As measured, FePO4 (phase not stated) has a formation enthalpy of -299.6 kcal/mol (298 K). Within DFT (PBE), FePO₄ [No. 63] is found to have an E_form of -1.8 eV per atom.
Within DFT (LDA), Ga3V3As8 [P-6] is found to have a net magnetic moment μ of 0.0 μB/atom.
Within HSE06@PBE, SrAs2O6 [P-31m] is found to have a theoretical E_gap of 5.3 eV.
Experimentally, unstrained MoGe2 (Pnma) has a volume of 15.65 Å³/atom (diffraction). Within PET-OMAD-S (machine-learned potential), MoGe₂ [No. 62] (+1.2% strain applied along the [100] axis) is found to have a volume of 16 A^3/atom.
Measurements on CsPbCl3 (Pm-3m) find a bulk modulus of 20.5 GPa (cubic perovskite, 323 K, adiabatic, from single-crystal constants, pulse ultrasonic elastic constants). Within DFT (PBE), cubic CsPbCl₃ is found to have a B0 of 22 GPa.
Within GFN1-xTB (tight binding), GeSi₂N₄ [No. 6] (under +1.5% shear between [010] and [100]) is found to have a theoretical smallest valence-to-conduction band gap at the same k-point of 3.955 eV.
B2 MgAg [Pm-3m] (+1.5% biaxial strain in the (001) plane) was studied in EAM (force field), where its wavenumber of the lowest-lying optical phonon at the Brillouin zone centre (negative if imaginary) equals 226.7 1/cm.
Within DFT (r2SCAN), Hf₂CSi [No. 59] is found to have an E_form of -0.7 eV per atom.